formula & space group & case & method & remark & result & experiment \\
\hline
Ba2SnTiO6 & Fm-3m & Hf substituting for Sn, 1 in 4 & r2SCAN & doubtful & substitution energy E_sub -6.2 eV & - \\
rock-salt NaCl & Fm-3m & - & PBE0@PBE & - & computed VBM–CBM gap 7.3 eV & band gap 8.6 eV (298 K) \\
tetragonal Bi2ZnO6 & P4_2/mnm & (001) surface, thickness t = 9.9 Å & WC & - & computed VBM–CBM gap 0.0 eV & Bi2ZnO6 (P42/mnm): band gap 1.8 eV (approximate, n-type conducting) \\
2H-WSSe & - & 2D form, 1-layer slab & HSE06@PBE & - & computed VBM–CBM gap 2.2 eV & WSSe (P3m1): optical gap 1.84 eV (film, 1 layer, photoluminescence band centre) \\
CdI2-type PtSe2 & - & 2D form, 2L & LDA & - & computed VBM–CBM gap 0.1 eV & PtSe2 (1T monolayer, P-3m1): band gap 2.0 eV (monolayer, film, 77 K, scanning tunnelling spectroscopy) \\
MoReS3Se & Pmn21 & sheet, 1 layer & LDA & doubtful: it includes the strain energy of another functional's geometry & enthalpy of formation -0.7 eV atom⁻¹ & - \\
hexagonal MoWS4 & P-6m2 & neutral sulfur vacancy (next to 3 W), 24-atom host supercell, chemical potentials taken from the elemental phases & PBE & doubtful: it includes the strain energy of another functional's geometry & ΔEf 3.0 eV & - \\
CoFe & - & (110) film, about 12 Å thick & PBEsol & - & D(EF) 0.590 states/eV per atom; spin polarization near the Fermi level -42.87 %; largest on-site spin moment 2.869 Bohr magnetons & - \\
orthorhombic Al3CoRhRu & Amm2 & neutral rhodium vacancy, 24-atom simulation cell & PBEsol & - & mean density of states in a window of roughly ±0.4 eV centred on EF 0.414 states/eV per atom & - \\
Li2PtSb & F-43m & neutral Sb vacancy, 32-atom cell, from the pure elements & PBE & - & ΔEf 1.5 eV & - \\
orthorhombic SnHfO4 & Cmmm & yttrium at the hafnium position, 1 of 4 replaced & PBE & - & computed width of the largest electronic gap close to EF 2.227 eV; computed HOMO-LUMO gap 0.000 eV & - \\
rhombohedral AlGaO3 & R3m & 2D form, 1-layer slab & PBE+D3(BJ) & doubtful & ionisation energy 8.4 eV & - \\
trigonal GeSi2C3 & P3m1 & neutral germanium vacancy, 24-atom simulation cell & PBE & doubtful & total spin moment ms of the cell 0.362 Bohr magnetons; largest on-site spin moment 0.279 Bohr magnetons & - \\
rhombohedral Ta2LiNaO6 & R3 & neutral sodium vacancy, 40-atom simulation cell & r2SCAN & - & total spin moment ms of the cell 1 Bohr magnetons; largest on-site spin moment 0.086 Bohr magnetons & - \\
monoclinic Ti3CN2 & C2/m & neutral titanium vacancy (site 1 of 2), 30-atom host supercell, chemical potentials taken from the elemental phases & r2SCAN & doubtful: it includes the strain energy of another functional's geometry & ΔEf 4.7 eV & - \\
rhombohedral Ca2N & R-3m & (11-20) surface, thickness t = 9.0 Å & PBE+D3(BJ) & doubtful: it includes the strain energy of another functional's geometry & surface formation energy 1.0 J/m² & - \\